BeCd5Se4Te2 (#156); SOGGA; Hill-averaged shear modulus G_H: 11.87 GPa; polycrystalline Young's modulus (Hill): 33.01 GPa; C11: 60.25 GPa; C12: 43.18 GPa; C13: 38.86 GPa; C33: 94.44 GPa
AuIn4LiSr2 (#38); r²SCAN; a-axis lattice constant: 7.709 Å; lattice constant b: 4.792 Å; c lattice constant: 11.25 Å; ρ: 6.703 g/cm^3; ⟨d_NN⟩: 2.978 Å
Ag2CoSc3 (#65); r²SCAN; volume: 18 Å3/atom
C30H15IN9 (#1), at 4 GPa; PBEsol+D3(BJ); maximum site-projected spin moment: 0.011 μB
AlMg2Zn (#194); AM05; mean density of states in a window of roughly ±0.2 eV centred on E_F: 0.332 states/eV per atom
F6Mg2Sr (#12); RPA@r2SCAN; formation energy per atom: -3.9 eV per atom
C14H6Mn2O6 (P-1); r2SCAN+D3(BJ); volume: 12 Å3/atom [experiment: volume 12.14 Å³/atom (150 K, diffraction)]
InIr7 (#225); N12-SX; theoretical energy gap: 0.0 eV
Co7Mo (#187); SevenNet-l3i5 (machine-learned potential); Hill-averaged shear modulus G_H: 87.15 GPa; polycrystalline Young's modulus (Hill): 227.4 GPa; C11: 306.7 GPa; C12: 142.0 GPa; C13: 119.0 GPa; C33: 378.1 GPa
Y2Pt4ZnGa3 (P-4m2), -1.2% uniaxial strain along [110]; SevenNet-0 (machine-learned potential); E(ε) − E(0): 0.586 meV per atom; σ (uniaxial, tension positive): -0.870 GPa
AlGaNiPt2Ti (#25), Pmm2-ordered, unlike-pair fraction 0%; optPBE-vdW (remark: doubtful: it includes the strain energy of another functional's geometry); formation energy per atom: -0.6 eV per atom
MnSiZn (#129); HSE06 (remark: not the ground state; doubtful: the cell isn't fully relaxed); volume: 16 Å3/atom